## Au1 Bi1 Ce1 Sb1 (No. 25)
MACE-MPA-0 (machine-learned potential) results
average volume per atom: 26.1 Å³/atom

## A15 V<sub>3</sub>Sn
r2SCAN meta-GGA results
enthalpy of formation: -0.11 eV per atom
experiment: formation enthalpy = -66.9 kJ/mol (cubic, 298 K)

## AuCuCoSn (Pmmm)
HSE06 hybrid DFT results
calculated bandgap energy: 0.00 eV

## Au1 In4 Rh1 (No. 123)
r²SCAN+SOC results
average volume per atom: 22.2 Å³/atom

## Ag1 Ti2 Zr2 (No. 65), periodic 1/1 multilayer
DFT-LDA results
remark: doubtful: it includes the strain energy of another functional's geometry
enthalpy of formation: 0.02 eV per atom

## N1 Nb1 Ta1 Zr1 (No. 99), periodic 1/1 multilayer
PET-OMat-S (machine-learned potential) results
Debye temperature (elastic): 339.5 K

## A15 Nb<sub>3</sub>Pt (No. 223)
DFT-LDA results
remark: doubtful: it includes the strain energy of another functional's geometry
enthalpy of formation: -0.40 eV per atom

## Mo2NiPt (Pmm2), 1 + 1 superlattice
GGA-PBEsol results
density of states N(E) averaged over approximately E<sub>F</sub> ± 0.4 eV: 0.753 states/eV per atom
G<sub>Hill</sub>: 125.2 GPa
VRH-averaged elastic modulus E: 327.4 GPa
largest normal-mode wavenumber at the simulation cell's Brillouin-zone center: 240.6 1/cm
ν (Hill average): 0.308
longitudinal sound velocity v<sub>l</sub> (polycrystalline): 5.822 km/s

## Fe1 Li1 Nb1 Pb1 (No. 216)
r2SCAN meta-GGA results
directionally averaged hole effective mass (harmonic mean): 0.913 m_e

## Co1 Ni1 Pt2 Ru2 V2 (No. 47), periodic 1/1 multilayer
r2SCAN meta-GGA results
average volume per atom: 12.9 Å³/atom

## USTe (P4/nmm)
HSE06 hybrid DFT results
net magnetic moment μ: 0.67 μB per atom
experiment: USTe (Pnma): saturation moment per atom = 0.5167 μB (magnetisation)

## C2 Cd1 N4 Zn1 (No. 164), periodic 3/3 multilayer
rVV10 results
electron band mass: 0.67 m_e